First-principles data

| formula | symmetry | system | method | result | measured |
|---|---|---|---|---|---|
| hexagonal Mg4IrPtAl2 | P-6m2 | at 4 GPa | mBEEF | computed band-gap energy 0.0 eV | - |
| tetragonal BaY2O2 | I4/mmm | - | SCAN | average DOS within approximately ±0.2 eV of the Fermi level 0.526 states/eV per atom | - |
| rhombohedral TiNb2Ru4Al | R-3m | R-3m order with 100% unlike pairs | r2SCAN meta-GGA | average DOS within approximately ±0.4 eV of the Fermi level 0.523 states/eV per atom | - |
| cubic K2SiF6 | Fm-3m | - | PBE0@PBE | computed lowest direct band-gap energy E_dir 10.59 eV | optical gap 9.6 eV (powder, 7.3 K, exciton peak in synchrotron VUV luminescence excitation spectrum) |